Measurements on Sb2Se3 (Pnma) find a Debye temperature of 240 K (80 K). Within HSE06+D3, orthorhombic antimony(III) selenide is found to have a Debye characteristic temperature of 202 K. Experimentally, KLuW2O8 (C2/c) has a Debye temperature of 303 K (calorimetric, T^3 term of the low-temperature heat capacity). KLuW2O8 (C2/c) was studied in HSE06+D3, where its Debye characteristic temperature equals 339 K. Experiment gives VN (Fm-3m) a Debye temperature of 420 K (calorimetric). Within HSEsol, rock-salt VN (Fm-3m) is found to have a Debye characteristic temperature of 915 K. As measured, AgBr (Fm-3m) has a Debye temperature of 140 K (calorimetric). B1 silver(I) bromide was studied in HSEsol, where its Debye characteristic temperature equals 153 K. When CuZn (Pm-3m) is measured, the Debye temperature is 299 K. β-brass (CuZn) (Pm-3m) was studied in HSE06+D3, where its Debye characteristic temperature equals 343 K. Measurements on LaOs4Sb12 (Im-3) find a Debye temperature of 270 K (single crystal, calorimetric, relaxation calorimetry). Within r2SCAN0, LaOs4Sb12 (Im-3) is found to have a Debye characteristic temperature of 304 K. As measured, ZrNi (Cmcm) has a Debye temperature of 270 K (CrB type). Within HSEsol, B33 ZrNi (Cmcm) is found to have a Debye characteristic temperature of 298 K. B2 PdIn was studied in r2SCAN0, where its Debye characteristic temperature equals 259 K. Within r2SCAN0, trirutile cobalt(II) antimonate is found to have a Debye characteristic temperature of 606 K. In the lab, WC (P-6m2) shows a Debye temperature of 493 K (hexagonal, calorimetric, computed per mole of metal atoms only, low-temperature specific heat). hexagonal WC (P-6m2) was studied in r2SCAN0, where its Debye characteristic temperature equals 692 K. When FeS2 (Pa-3) is measured, the Debye temperature is 645 K (from Debye-type fit to thermal expansion). Within DFT-HSE06, pyrite iron disulphide is found to have a Debye characteristic temperature of 727 K. In the lab, FeSb2S4 (Pnma) shows a Debye temperature of 247 K (orthorhombic berthierite, ceramic, calorimetric, heat capacity below 6 K). Within r2SCAN0, berthierite (FeSb2S4) (Pnma) is found to have a Debye characteristic temperature of 242 K. Experimentally, PbTe (Fm-3m) has a Debye temperature of 130 K (rock salt, 300 K). rock-salt lead(II) telluride (Fm-3m) was studied in HSE06+D3, where its Debye characteristic temperature equals 195 K. When Sr (Fm-3m) is measured, the Debye temperature is 147 K (low temperature). face-centered cubic strontium was studied in HSE06+D3, where its Debye characteristic temperature equals 131 K. Within HSEsol, CsCl-type TmCd (Pm-3m) is found to have a Debye characteristic temperature of 221 K. Experimentally, Ba (Im-3m) has a Debye temperature of 110 K (bcc). Within B3LYP, barium metal-I is found to have a Debye characteristic temperature of 99.6 K. Within r2SCAN0, Ba2Cu3O4Cl2 (I4/mmm) is found to have a Debye characteristic temperature of 313 K. As measured, BaMn2Sb2 (I4/mmm) has a Debye temperature of 202 K (tetragonal ThCr2Si2-type, calorimetric, heat capacity). Within PBE0, BaMn2Sb2 (I4/mmm) is found to have a Debye characteristic temperature of 204 K. Within PBE0, NaAlGe (P4/nmm) is found to have a Debye characteristic temperature of 326 K. Measurements on Sb (R-3m) find a Debye temperature of 211.15 K. rhombohedral Sb (R-3m) was studied in HSEsol, where its Debye characteristic temperature equals 234 K. In experiments on Ca (Fm-3m), the Debye temperature is 230 K (fcc, 298 K, calorimetric). Within DFT-HSE06, fcc calcium metal is found to have a Debye characteristic temperature of 239 K. Experimentally, FeSi2 (Cmce) has a Debye temperature of 613 K (calorimetric). Within r2SCANh, orthorhombic iron disilicide is found to have a Debye characteristic temperature of 789 K. Measurements on Ni2NbSn (Fm-3m) find a Debye temperature of 206 K (Heusler). Ni2NbSn (Fm-3m) was studied in DFT-HSE06, where its Debye characteristic temperature equals 342 K. Experiment gives CuInTe2 (I-42d) a Debye temperature of 197.5 K (polycrystal, from elastic constants, pulse-echo overlap sound velocities). Within B3LYP, copper indium ditelluride (CuInTe2) (I-42d) is found to have a Debye characteristic temperature of 201 K.